CsRbLi2S2 (cesium rubidium lithium sulfide) (P4mm, #99); hybrid DFT (HSE06); computed bandgap energy 3.73 eV
In2BiSbSe4Te2 (Cm, #8); GW (G0W0@r²SCAN); computed bandgap energy 0.53 eV
SrAlGaTe4 (strontium aluminum gallium telluride) (I222, #23); hybrid DFT (HSE06); computed bandgap energy 1.56 eV
Si7C (Amm2, #38), (010) biaxial strain, ε = -3%; MN12-SX; computed bandgap energy 0.00 eV
Mn-Co-Sn compound MnCo2Sn (Fm-3m, #225), +2.25% shear deformation between [110] and [001]; hybrid DFT (HSE06); computed bandgap energy 0.00 eV
Fr2Au6SeS3 (Cm, #8); r²SCAN0; computed bandgap energy 3.40 eV
magnesium germanium nitride (I-42d, #122), (110) biaxial strain, ε = -2.4%; M06-SX; computed bandgap energy 4.61 eV [experimental value: MgGeN2 (Pna21): band gap 4.28 eV (film, optical transmittance)]
ullmannite-type IrSbSe (P213); GW (G0W0@r²SCAN); computed bandgap energy 1.55 eV
In3Ga2As4Sb (R3m, #160), under 1.5 GPa; HISS; computed bandgap energy 0.00 eV
CdHg2ZnS4 (cadmium mercury zinc sulfide) (Cm, #8); DFT (PBEsol); computed bandgap energy 0.30 eV
Zr3Co4Ge4 (zirconium cobalt germanide) (Immm, #71); DFT (LDA); computed bandgap energy 0.00 eV
HfZrRh2Sb2 (hafnium zirconium rhodium antimonide) (R3m, #160); PBEsol+DMFT; computed bandgap energy 1.06 eV
Rb4H4TeSSe2 (Cm, #8); HSE12s; computed bandgap energy 3.61 eV
Be2SbN3 (Cmc21, #36), under 10 GPa; DD-RSH-CAM; computed bandgap energy 3.90 eV
Ca-La-Ir-Cu compound CaLaIrCu (Amm2, #38); vdW-DF-C09; computed bandgap energy 0.00 eV
Co-Zn-Sn compound Co2ZnSn (Fm-3m, #225), (110) biaxial strain, ε = +2.4%; PBEsol+DMFT; computed bandgap energy 0.00 eV